Calculated properties

[GGA-PBEsol] Ba4Zr3S10 (I4/mmm): volume per atom = 25.6 Å3/atom
[MACE-MPA-0 (machine-learned potential)] AuCu2InSn4 (P-3m1): volume per atom = 23.0 Å3/atom
[rev-vdW-DF2] CI4 (I-42m), -0.8% uniaxial strain along [110]: volume per atom = 35.7 Å3/atom
[GGA-PBEsol] K2SnF6 (Fm-3m): volume per atom = 16.8 Å3/atom
[MACE-MPA-0 (machine-learned potential)] La5Nb2O12 (C2/m), +2.25% uniaxial strain along [100]: volume per atom = 15.8 Å3/atom
[GGA-PBEsol] chalcopyrite CuInTe2, +2% biaxial strain in the (001) plane: volume per atom = 30.0 Å3/atom [lab value: unstrained CuInTe2 (I-42d): volume = 29.33 Å³/atom (diffraction)]
[r²SCAN] SrScAg2Ga2 (P-3m1): volume per atom = 22.2 Å3/atom
[DFT-LDA] Cs2CaCd2S4 (C2/m): volume per atom = 26.3 Å3/atom
[HSE] B19 MoIr (Pmma): volume per atom = 14.5 Å3/atom [lab value: volume = 14.64 Å³/atom (diffraction)]
[r²SCAN] MnOF (P41212) (remark: not the ground state): volume per atom = 10.7 Å3/atom
[GGA-PBEsol] La2MnO4 (I4/mmm): volume per atom = 13.2 Å3/atom
[vdW-DF-cx] TaPdCuIn (F-43m): volume per atom = 16.1 Å3/atom